At the r2SCAN+rVV10 level, a (100)-oriented NaSbI4 surface in #13 shows an E_surf of 0.09 J/m2.
At the isotropic Eliashberg theory in r2SCAN level, Sr2Pd4P3 in #119 shows an isotropic Eliashberg Tc of 0.2 K.
According to HSE06, with r2SCAN's spin-orbit correction, Ag2ZnSnTe4 in I-4 (wavelength: 900, thickness: 500, diameter: 5, bias: 0, gap: HSE06, bands: semilocal) has a calculated bandgap of the photodiode absorber of 0.70 eV.
At the r2SCANh level, Ba4SrO5 in #166 shows a cell volume per atom of 20.3 Å³ per atom.
At the DFT-HSE06 level, La3WO6(BO3) in #173 shows a calculated Eg^dir of 4.98 eV, a calculated E_gap with SO coupling of 4.92 eV, a density ρ of 6.61 g/cc and an E_compound − E_competing phases of -13 meV atom⁻¹.
According to r2SCAN+rVV10, TlPb3Se4 in #221 has a net magnetization of 0.00 μB per atom.
According to r2SCAN+rVV10, K2PdP2 in #63 has a cell volume per atom of 25.7 Å³ per atom. Experiment gives it a volume of 26.05 Å³/atom (diffraction).
At the derived from Berry phases for the Born charges (r2SCAN) level, In2V2O7 in #12 shows a largest principal Born effective charge of V of 4.35 e.
According to derived from AMSET without the carriers' screening of phonons (r2SCAN's bands fitted to HSE06's, with spin-orbit coupling), and from the phonons' Boltzmann equation (r2SCAN), chalcopyrite copper aluminum diselenide has a peak n-type ZT at 600 K with the lattice thermal conductivity scaled from 300 K of 0.139.
At the DFT-r2SCAN level, Au2SiS3 in #14 shows a net magnetization of 0.00 μB per atom.
At the DFT-r2SCAN level, a (110)-oriented La4Ge2Bi surface in #122 shows an E_surf of 0.87 J/m2.
According to phonons alone in r2SCAN, at 300 K, Dy6IrSe5 in #12 has a r2SCAN electron mean free path at 300 K of 2.8 nm.
At the DFT-r2SCAN level, Ba4In2O in #141 (remark: without scattering by electrons; metallic, and in good metals electrons carry most of the heat; the lattice part leaves out scattering by electrons, so may be too high) shows a BTE-calculated LTC along the a axis at 300 K using r2SCAN of 0.72 W/(m K), a κL along b at 300 K (r2SCAN, phonon BTE) of 0.72 W/(m K), a lattice thermal conductivity κL in the c direction at 300 K from the phonon BTE with the r2SCAN functional of 0.48 W/(m K), an isotopically pure average lattice thermal conductivity at 300 K (r2SCAN, BTE) of 0.64 W/(m K) and a highest principal lattice thermal conductivity (LTC) at 300 K from an r2SCAN phonon BTE calculation of 0.72 W/(m K).
At the DFT-PBEsol level, a (001)-oriented Hf4ZrN5 surface in #87 shows an E_surf of 1.68 J/m2.
According to strained cells' stresses (r2SCAN+rVV10), SbS2 in P21 has a longitudinal elastic modulus (AMSET input) of 42 GPa.
At the r2SCAN+U level, CoSn(PO4)2 in #11 shows a largest atom-resolved magnetic moment of 2.60 μ_B, a net magnetization of 0.00 T and an energetic preference for ferromagnetism over the lowest-lying alternative ordering of -3 meV per magnetic atom.